Computed values

| Crystal | Symmetry | System | Method | Remark | Result | lab value |
|---|---|---|---|---|---|---|
| AgCu2PS4 | Pmn21, orthorhombic | Cu-site Fe, on 1 of 8 sublattice sites | DFT (PBEsol) | - | net spin magnetisation per cell 3 Bohr magnetons; maximum site-projected spin moment 2.449 Bohr magnetons | - |
| Ge2SbTe4 | C2/m, monoclinic | - | OFR2 | - | electronic DOS in a window of about ±0.2 eV centered on the Fermi energy 0.426 states/eV per atom | - |
| ordered Ba0.5Sr0.5Ca2PSb | I4mm, tetragonal | - | AM05 | - | arithmetic mean of the Voigt and Reuss shear moduli 10.89 GPa; VRH Young's modulus 28.85 GPa; maximum zone-centre vibrational frequency of the computational cell 331.7 cm-1; Poisson's ratio νH in the Hill approximation 0.325; isotropic aggregate VP 3.622 km/s; aggregate shear-wave velocity VS 1.846 km/s | - |
| RbWBr6 | R-3m, rhombohedral | - | DFT (PBEsol) | doubtful: a missing or small moment may come from starting with too little spin, or none | electronic DOS in a window of about ±0.4 eV centered on the Fermi energy 0.822 states/eV per atom | - |
| RuNiPt4 | Amm2 | - | r2SCAN meta-GGA | doubtful: a missing or small moment may come from starting with too little spin, or none | mixing energy relative to RuNi5 and RuPt5 in the Amm2 structure -82.21 meV atom⁻¹ | - |
| FeIr2Rh | I4/mmm, tetragonal | - | PET-OMat-S (machine-learned potential) | - | arithmetic mean of the Voigt and Reuss shear moduli 171.4 GPa; VRH Young's modulus 381.4 GPa; c11 308.1 GPa; c12 95.18 GPa; c13 81.70 GPa; c33 345.8 GPa | - |
| CaPd2Sb | Pnma, orthorhombic | Ca-site Sr, on 1 of 8 sublattice sites | DFT (PBEsol) | - | electronic DOS in a window of about ±0.4 eV centered on the Fermi energy 0.325 states/eV per atom | - |
| Pt2CuAl | P4/mmm | Ni substituting for Cu, 1 in 8 | DFT (PBEsol) | - | electronic DOS in a window of about ±0.4 eV centered on the Fermi energy 0.313 states/eV per atom | - |
| GdSI | Pmmn, orthorhombic | - | PET-OMat-S+D3(BJ) (machine-learned potential) | - | formation energy per atom -2.02 eV/atom | - |
| Hf3TiBi4 | Pmmn | neutral Hf vacancy (next to 5 Bi, 3 Hf and 1 Ti), 32-atom cell, from the pure elements | rVV10 | - | energy of formation 2.02 eV | - |
| V4WRu | - | (110) film, about 8 Å thick | DFT-LDA | - | computed VBM–CBM gap 0.00 eV | - |
| monoclinic Ag2CO3 | - | - | SG4 | - | computed largest spacing between adjacent energy levels near the Fermi level 0.456 eV; computed HOMO-LUMO gap 0.456 eV | optical gap = 2.36 eV (from a Tauc plot for an indirect gap, at an unstated temperature, by diffuse reflectance, on a powder) |
| (001) FeB-type HfSi surface | Pnma, orthorhombic | t_film = 10.4 Å | rev-vdW-DF2 | - | electronic DOS in a window of about ±0.2 eV centered on the Fermi energy 0.617 states/eV per atom | - |
| Zr5Fe2Pd | I4/mcm, tetragonal | - | HSE06 hybrid DFT | - | electronic DOS in a window of about ±0.4 eV centered on the Fermi energy 0.606 states/eV per atom | - |
| VSnPtS6 | Cm, monoclinic | - | DFT (PBEsol) | - | computed VBM–CBM gap 0.00 eV | - |
| Sc5SiS4 | I4/m, tetragonal | Si-site Ga, on 1 of 4 sublattice sites | DFT (PBEsol) | - | substitution energy E_sub 0.54 eV | - |